First-principles data

When Cr$_{2}$TeO$_{6}$ (P4$_{2}$/mnm) is calculated with PBEsol, quasi-harmonic to first order, the orientationally averaged linear TEC α at room temperature (GGA-PBEsol) is 5.1 ppm/°C, the average linear thermal expansion coefficient from 300 to 1000 K calculated with PBEsol is 6.8 ppm/°C, the mode-averaged Grüneisen parameter at room temperature calculated with the PBEsol functional is 1.085 and the isochoric thermal pressure coefficient at room temperature calculated with the PBEsol functional is 3.15 MPa/K. Measurements on it find a linear thermal expansion coefficient of 4.79 10⁻⁶/K (powder, 295 to 973 K, high-temperature X-ray diffraction in vacuum). When Ti4N3 (Pm-3m) is calculated with PBEsol, quasi-harmonic to first order, the orientationally averaged linear TEC α at room temperature (GGA-PBEsol) is 6.8 ppm/°C, the average linear thermal expansion coefficient from 300 to 1000 K calculated with PBEsol is 8.3 ppm/°C, the mode-averaged Grüneisen parameter at room temperature calculated with the PBEsol functional is 1.64 and the isochoric thermal pressure coefficient at room temperature calculated with the PBEsol functional is 5.12 MPa/K. We ran PBEsol, quasi-harmonic to first order on Mn3AlC (Pm-3m) and found that its orientationally averaged linear TEC α at room temperature (GGA-PBEsol) is 8.1 ppm/°C, its average linear thermal expansion coefficient from 300 to 1000 K calculated with PBEsol is 9.6 ppm/°C, its mode-averaged Grüneisen parameter at room temperature calculated with the PBEsol functional is 1.74 and its isochoric thermal pressure coefficient at room temperature calculated with the PBEsol functional is 5.53 MPa/K.